TiGe3O8 (C2/m), -1% isotropic strain within the (010) plane by DFT-r2SCAN → lattice constant a 8.825 Å, lattice constant b 5.855 Å, lattice constant c 4.416 Å, density 5.731 g/cm³, mean distance to the nearest neighbour 1.888 Å, shortest distance from O to its first shell of neighbours 1.878 Å
Mo5TaN6 (C2/m), external pressure of 6 GPa by DFT-PBEsol → lattice constant a 12.32 Å, lattice constant b 2.828 Å, lattice constant c 7.484 Å, density 10.53 g/cm³, mean distance to the nearest neighbour 2.146 Å, shortest distance from Ta to its first shell of neighbours 2.156 Å
La3BePS4 (P-43m), +1.2% isotropic strain within the (111) plane by DFT-PBEsol → lattice constant a 6.102 Å, density 4.277 g/cm³, mean distance to the nearest neighbour 2.451 Å, shortest distance from S to its first shell of neighbours 2.084 Å, longest distance from S to its first shell of neighbours 2.098 Å, strain normal to the (111) plane -1.039 %
hexagonal perovskite cesium magnesium chloride, +0.5% isotropic strain within the (0001) plane by DFT-PBE → lattice constant a 7.484 Å, lattice constant c 6.254 Å, density 2.885 g/cm³, mean distance to the nearest neighbour 2.765 Å, shortest distance from Mg to its first shell of neighbours 2.519 Å, longest distance from Mg to its first shell of neighbours 2.519 Å; vs observed: unstrained CsMgCl3 (hexagonal, CsNiCl3 type, P63/mmc): a = 7.269, c = 6.187 Å (single crystal, X-ray diffraction), density = 3.09 g/cm³ (single crystal, X-ray density)
AlSc2N3 (C2/m) by DFT-r2SCAN → lattice constant a 9.768 Å, lattice constant b 4.393 Å, lattice constant c 6.178 Å, density 4.199 g/cm³, mean distance to the nearest neighbour 2.119 Å, β of the conventional cell 108.5 °
Sn3ZnO4 (Pmm2) by PBE+D3(BJ) → lattice constant a 3.814 Å, lattice constant b 7.766 Å, lattice constant c 4.687 Å, density 5.807 g/cm³, mean distance to the nearest neighbour 2.122 Å, shortest distance from O to its first shell of neighbours 1.996 Å
niobium dioxide (I4_1/amd), external pressure of 9 GPa by DFT-PBE → lattice constant a 3.996 Å, lattice constant c 8.619 Å, density 6.028 g/cm³, mean distance to the nearest neighbour 1.998 Å, shortest distance from Nb to its first shell of neighbours 1.998 Å, longest distance from Nb to its first shell of neighbours 2.140 Å; vs observed: NbO2 (I41/a) at ambient pressure: density = 5.9 g/cm³ (X-ray)
CoPt3GeSi3 (Pm), external pressure of 5 GPa by DFT-PBEsol → lattice constant a 5.394 Å, lattice constant b 3.515 Å, lattice constant c 5.878 Å, density 11.94 g/cm³, mean distance to the nearest neighbour 2.354 Å, mean distance from the Co site to its 10 nearest neighbours 2.540 Å
Al2GaInO6 (R3) by DFT-PBEsol → lattice constant a 5.035 Å, lattice constant c 13.43 Å, density 5.654 g/cm³, mean distance to the nearest neighbour 1.922 Å
hexagonal GeSb2Te4 (R-3m) by rev-vdW-DF2 → lattice constant a 4.300 Å, lattice constant c 39.32 Å, density 6.539 g/cm³, mean distance to the nearest neighbour 3.014 Å, shortest distance from Ge to another atom 2.974 Å; vs observed: a = 4.252, c = 41.13 Å (21-layer polytype, powder, X-ray diffraction), density = 6.467 g/cm³ (stable, layered, calculated from lattice parameters)
PbZnPdRu (P4mm), +0.8% isotropic strain within the (001) plane by DFT-PBEsol → lattice constant a 3.251 Å, lattice constant c 6.116 Å, density 12.33 g/cm³, mean distance to the nearest neighbour 2.714 Å, shortest distance from Pd to its first shell of neighbours 2.695 Å, longest distance from Pd to its first shell of neighbours 3.313 Å
ordered Ge0.2Si0.8C (R3m), +3% isotropic strain within the (0001) plane by DFT-PBE → lattice constant a 3.219 Å, lattice constant c 38.20 Å, density 3.561 g/cm³, mean distance to the nearest neighbour 1.916 Å, shortest distance from Ge to its first shell of neighbours 1.981 Å, longest distance from Ge to its first shell of neighbours 2.008 Å